Compound & Symmetry & Case & Theory & Remark & Result & experiment \\
\hline
α-BeCl2 & Ibam & - & PET-OMAD-S+D3(BJ) (machine-learned potential) & without LO-TO splitting & maximum zone-center phonon frequency (no LO-TO splitting) 701 1/cm & - \\
S2W & - & 2D sheet, biaxial strain ε∥ = -1% & PBE & - & mean nearest-neighbour (NN) spacing 2.413 Å; thickness excluding van der Waals radii 3.166 Å; minimum distance from W to its nearest neighbors 2.413 Å; longest W bond length in the first coordination shell 2.413 Å & - \\
ReSeTe & P63mc & keeping the WSeTe lattice & LDA & - & calculated VBM–CBM gap 0.00 eV & - \\
MoSSe3W & Cm & - & PET-OMat-S+D3(BJ) (machine-learned potential) & - & lowest zone-center optical phonon frequency (negative if imaginary) 107.2 1/cm & - \\
MoN2W & P3m1 & under 4 GPa pressure & revPBE & - & mean atomic volume 10.2 Å3/atom & - \\
Li2FeNiO4 & I-4m2 & -1.6% biaxial strain in the (110) plane & PBEsol & - & strain along the (110) plane normal 0.929 % & - \\
zinc-blende InP & F-43m & (001) in-plane biaxial strain of +2% & PBE+D3(BJ) & - & calculated minimum direct band gap 0.421 eV & unstrained InP (cubic (-43m), F-43m): band gap = 1.35 eV \\
InO3Sc & R3c & - & PBEsol & - & static εr 16.5 & - \\
Ce3Ga & Pm-3m & - & PBEsol & - & D_calc 8.773 g/cc; mean nearest-neighbour (NN) spacing 3.201 Å; lattice parameter a 4.527 Å; ⟨dNN⟩ (Ga site, 12-fold coordination) 3.201 Å & - \\
N2TiZr & P4/mmm & uniaxial strain ∥ [001]: -1% & LDA & - & density of states within about 0.2 eV of the Fermi energy 0.393 states/eV per atom; ⟨vF⟩ 7.706 10⁵ m/s & - \\
Mo2P5Re2Ta & Amm2 & - & PBE & - & mean atomic volume 14.7 Å3/atom & - \\
δ-HfN & - & - & PBE & - & mean atomic volume 11.5 Å3/atom & volume = 11.53 Å³/atom (diffraction) \\